Calculated properties

WGeSi [I4mm] by PBE -> volume 14.5 Å³/atom
stishovite (silica) by RPBE -> volume 8.2 Å³/atom; vs experiment: volume = 7.75 Å³/atom (diffraction)
anatase-type ZrO2 [I41/amd] by rigid-ion Morse (force field) -> volume 14.2 Å³/atom; vs experiment: ZrO2 (P21/c): volume = 11.73 Å³/atom (298 K, diffraction)
LiNbO3 [C2/m] by r²SCAN -> volume 11.9 Å³/atom; vs experiment: LiNbO3 (R3c): volume = 10.55 Å³/atom (diffraction)